Simulation summary

| formula | space group | case | theory | result | experimental value |
|---|---|---|---|---|---|
| Ta2Se | P4/nmm | (100) surface, 8.4 Å film | RPBE | density of states within about 0.2 eV of the Fermi level 0.944 states/eV per atom | - |
| GaAlAsSb | #156 | (11-20) surface plane, film thickness 6.2 Å | LDA | mean distance to the nearest neighbour 2.468 Å; distance between the film's outermost nuclei 4.787 Å; shortest distance between two atoms 2.401 Å | - |
| rutile-type palladium difluoride | - | - | PET-MAD-S 1.6 (machine-learned potential) | formation energy -1.24 eV per atom | formation enthalpy = -495 kJ/mol (at 298 K, by solution calorimetry) |
| Ga3AlN4 | #156 | neutral interstitial F (F_i), relative to the pure elements, supercell of 32 atoms | SevenNet-l3i5+D3(BJ) (machine-learned potential) | formation energy 0.22 eV | - |